WC run on orthorhombic AuIn4 in Ccce, +1% biaxial strain in the (010) plane finished: electronic DOS in a window of about ±0.2 eV centered on the Fermi energy = 0.393 states/eV per atom
DFT-PBE run on La4Y2O9 in C2/m, +3% biaxial strain in the (001) plane, other dimensions held finished: ⟨d_NN⟩ = 2.348 Å, minimum first-shell distance around La = 2.377 Å, distance from lanthanum to the furthest atom in its first coordination sphere = 2.830 Å
PET-OMat-S (machine-learned potential) run on trigonal IrNi3Si2 in P-3m1 finished: formation energy from the elements = -0.49 eV/atom
GW (G0W0@PBE) run on AlSb in F-43m finished: computed lowest direct band-gap energy E_dir = 2.097 eV [experiment: smallest direct gap = 2.22 eV (300 K)]
revPBE+D3(BJ) run on trigonal Sn3SiTe8 in P-3m1 (remark: doubtful: it includes the strain energy of another functional's geometry) finished: formation energy from the elements = -0.11 eV/atom
DFT (LDA) run on Ni (nickel) finished: K_0 = 257 GPa [experiment: bulk modulus = 188 GPa (fcc, 0 K)]
PBE0 run on monoclinic Ag2In2SeS3 in C2 finished: computed energy gap = 1.98 eV
DFT-PBEsol run on Sc2ZnSn in P4/mmm finished: softest optical mode frequency at q = 0 (negative if unstable) = 109.4 cm⁻¹
DFT-HSE06 run on thiospinel zinc thiochromite finished: magnetic moment = 0.86 μ_B/atom [experiment: saturation moment per atom = 0.8571 μB (single crystal, in a saturating field, 1.5 K, pulsed-field magnetisation)]
DFT (LDA) run on Ge2InGaTe5 in P3m1, +0.75% biaxial strain in the (0001) plane (remark: doubtful) finished: electronic DOS in a window of about ±0.2 eV centered on the Fermi energy = 0.331 states/eV per atom
DFT-r2SCAN run on orthorhombic MoAl in Cmmm, +1.5% uniaxial strain along [100] finished: V/N = 15.2 Å³ per atom
HSE06@PBE run on rhombohedral Zn3TeO6 (zinc orthotellurate) in R3, -3.6% biaxial strain in the (0001) plane, other dimensions held finished: computed energy gap = 3.53 eV
PET-OMAD-S (machine-learned potential) run on trigonal YAlGaN3 in P3m1 finished: K_0 = 200 GPa
DFT-PBE run on trigonal BiScO3 (bismuth scandate) in P3m1 finished: electron band mass = 0.32 m0
PET-OMAD-S (machine-learned potential) run on trigonal In2BAs3 in P3m1 finished: V/N = 23.2 Å³ per atom
DFT (LDA) run on In2Ga3As5 in Imm2 finished: V/N = 24.3 Å³ per atom
DFT-PBE run on trigonal Cu2AlGaO4 in P-3m1 (remark: doubtful) finished: directionally averaged hole effective mass (harmonic mean) = 4.285 m0
vdW-DF run on fergusonite yttrium tantalate in C2/c finished: formation energy from the elements = -3.54 eV/atom [experiment: formation enthalpy = -2067 kJ/mol (powder, 298 K, oxide melt solution calorimetry)]
DFT-PBEsol run on hexagonal BeVN2 in P63/mmc, on the lattice of BeMnN2 finished: ⟨d_NN⟩ = 1.898 Å, average distance from the V site to its 6 nearest neighbors = 1.959 Å
PET-MAD-S 1.6 (machine-learned potential) run on wurtzite magnesium oxide in P63mc finished: elastic stiffness constant C44 = 63.28 GPa, ν_VRH = 0.330, polycrystalline P-wave velocity = 7.812 km/s, polycrystalline shear wave velocity = 3.937 km/s, Debye temperature (elastic) = 577.5 K [experiment: MgO (Fm-3m): Poisson's ratio = 0.18 (295 K, Voigt-Reuss-Hill average of measured elastic constants), Debye temperature = 946 K (calorimetric, low-temperature limit); MgO (rock salt, Fm-3m): longitudinal speed of sound = 9.707 km/s (300 K, Hill average from single-crystal constants, ultrasonic pulse), transverse speed of sound = 6.039 km/s (293 K, Hill average of single-crystal constants, resonance)]
PBE+D3(BJ) run on 1T'-TaTe2 in C2/m finished: V/N = 25.2 Å³ per atom [experiment: volume = 26.32 Å³/atom (diffraction)]
rev-vdW-DF2 run on hexagonal VNbTe4 in P-6m2, at 4 GPa finished: a-axis lattice constant = 3.548 Å, unit-cell edge length c = 13.18 Å, volumetric mass density = 7.561 g/cm^3, ⟨d_NN⟩ = 2.725 Å, average distance from the V site to its 6 nearest neighbors = 2.678 Å
EAM (force field) run on rhombohedral NiAgCu2 in R3m, +2% uniaxial strain along [0001] finished: total energy per atom referenced to zero strain = 2.442 meV/atom, uniaxial stress (tension positive) = 2.966 GPa
DFT-PBEsol run on tetragonal GeSb2Se2Te2 in I-4m2 finished: formation energy from the elements = -0.06 eV/atom
PET-OMat-S (machine-learned potential) run on tetragonal Fe4Co3Pt in P4/mmm finished: V/N = 12.2 Å³ per atom
PBE0 run on tetragonal Ga3P2As in I-4m2, on the lattice of In3P2As finished: computed lowest direct band-gap energy E_dir = 0.542 eV
DFT-PBE run on trigonal Li2Ca2Mg2O5 in P-3m1, on the lattice of Li2Sr2Mg2O5 finished: computed lowest direct band-gap energy E_dir = 3.580 eV
DFT-PBEsol run on monoclinic KNO2 (potassium nitrite) in Cm finished: static ε_r = 4.4 [experiment: KNO2 (phase not stated): static permittivity = 25 (305 K)]
vdW-DF-cx run on tetragonal VN (vanadium nitride) in P4/nmm finished: V/N = 8.6 Å³ per atom [experiment: VN (Fm-3m): volume = 8.77 Å³/atom (diffraction)]
DFT-PBE run on hexagonal Nb2MoN3 in P-6m2, on the lattice of W2MoN3 finished: electronic DOS in a window of about ±0.2 eV centered on the Fermi energy = 0.358 states/eV per atom
optB88-vdW run on hexagonal SnSSe in P63mc finished: V/N = 24.8 Å³ per atom
PW91 run on trigonal RhCo in P-3m1, +1% uniaxial strain along [11-20] finished: electronic DOS in a window of about ±0.4 eV centered on the Fermi energy = 1.300 states/eV per atom, largest local magnetic moment (spin contribution) = 1.734 Bohr magnetons